Formula	Space group	Case	measured	Theory	Remark	Result
SiC	P-6m2	+2% uniaxial strain along [1-100], other dimensions held	unstrained SiC (cubic, F-43m): smallest direct gap = 6.0 eV (300 K)	LAK	-	calculated direct gap E_g,dir 2.313 eV
rhombohedral InGaSSe	R3m	-	-	PBE+D3(BJ)	-	C13 12.16 GPa; C33 36.82 GPa; C44 11.01 GPa; polycrystalline Poisson's ratio ν (Hill average) 0.249
trigonal Li2PbMgP2O8	P-3	+1.6% uniaxial strain along [11-20], other dimensions held	-	DFT-PBE	doubtful	hole effective mass m_h* harmonically averaged over directions 4.255 m_e
trigonal ScAl3N4	P3m1	at 8 GPa	Sc0.25Al0.75N (alloy, wurtzite, P63mc): static permittivity = 22 (film, along c, 300 K, capacitance-voltage)	DFT-PBEsol	-	static relative permittivity 9.8
orthorhombic PtNiGeSi	Pmn2_1	+2.25% biaxial strain in the (100) plane, other dimensions held	-	DFT-PBEsol	-	⟨d_NN⟩ 2.396 Å; shortest Ni nearest-neighbour distance 2.440 Å; longest center-to-vertex distance in the Ni coordination polyhedron 2.982 Å
corundum-type In2O3	R-3c	+1% biaxial strain in the (0001) plane	-	PET-OMAD-S (machine-learned potential)	-	strain energy 2.200 meV atom⁻¹; average in-plane normal stress (+ tensile, − compressive) 2.812 GPa
hexagonal AgCu3InBi	P-6m2	-	-	PET-OMat-S (machine-learned potential)	-	volume 18.5 Å³ per atom
pre-perovskite PbTiO3	I4/m	-0.75% biaxial strain in the (001) plane	-	PET-MAD-S 1.6 (machine-learned potential)	-	strain energy 0.508 meV atom⁻¹; average in-plane normal stress (+ tensile, − compressive) -0.752 GPa
2H-CuGaO2	P6_3/mmc	+3% biaxial strain in the (0001) plane	unstrained CuGaO2 (R-3m): volume = 11.32 Å³/atom (diffraction)	DFT-PBE	-	volume 12.0 Å³ per atom
hexagonal WVS4	P-6m2	+0.5% biaxial strain in the (0001) plane	-	PBE+D3(BJ)	-	net magnetization 0.13 μ_B/atom
PtPdSi2	Pmn21	-	-	DFT-PBEsol	-	volume 14.7 Å³ per atom
orthorhombic Al4As3Sb	Pmm2	-1.6% biaxial strain in the (100) plane	-	GFN1-xTB (tight binding)	without LO-TO splitting	highest phonon wavenumber at q = 0 (without LO–TO splitting) 373 1/cm
SnGeSe2	Pmn21	-	-	rev-vdW-DF2	doubtful	electron band mass 0.23 m_e
TiSi2O6	C222	-	-	SevenNet-0+D3(BJ) (machine-learned potential)	-	volume 15.8 Å³ per atom
tetragonal PrBi2O4I	P4/mmm	at 12 GPa	PrBi2O4I (P4/mmm) at ambient pressure: volume = 18.94 Å³/atom (diffraction)	PET-OMat-S (machine-learned potential)	-	volume 17.1 Å³ per atom
monoclinic Ge3Si5	Pm	-2.4% uniaxial strain along [100], other dimensions held	-	HSEsol	-	calculated electronic band gap 0.51 eV
monoclinic B4As3Sb	Cm	-3% biaxial strain in the (001) plane	-	AM05	-	strain energy 26.32 meV atom⁻¹; average in-plane normal stress (+ tensile, − compressive) -9.930 GPa
trigonal SrZn2P2	P-3m1	+3% shear strain between [11-20] and [0001]	SrZn2P2 (P-3m1): optical gap = 1.7 eV (an indirect gap, at an unstated temperature, from a diffuse-reflectance Tauc plot, on a powder)	HSE06@PBE	-	calculated electronic band gap 1.46 eV
orthorhombic MgCo2O4	Pmmn	-3.6% biaxial strain in the (100) plane, other dimensions held	-	r2SCAN+rVV10	-	electron band mass 1.19 m_e
CaCdAsBr	Pmm2	at 2 GPa	-	revPBE+D3(BJ)	-	calculated electronic band gap 0.00 eV
rhombohedral Ca3InCoO6	R-3c	-	-	PBE+U	-	unit cell dimension a 9.199 Å; c lattice constant 10.94 Å
GePb2C2Sn	P3m1	on the lattice of GeTa2C2Sn	-	DFT-PBE	-	density of electronic states g(E) within roughly 0.2 eV on either side of the Fermi level 0.418 states/eV per atom
Li2HOI	Pnma	+5.4% shear strain between [100] and [010]	-	DFT-PBE	-	strain energy 1.018 meV atom⁻¹; τ 0.305 GPa
MnPtPdNi5	Pmmm	-	-	DFT-PBE	-	density of electronic states g(E) within roughly 0.2 eV on either side of the Fermi level 1.446 states/eV per atom; spin polarization near the Fermi level -39.15 %; largest local spin magnetic moment μ_spin 3.292 μB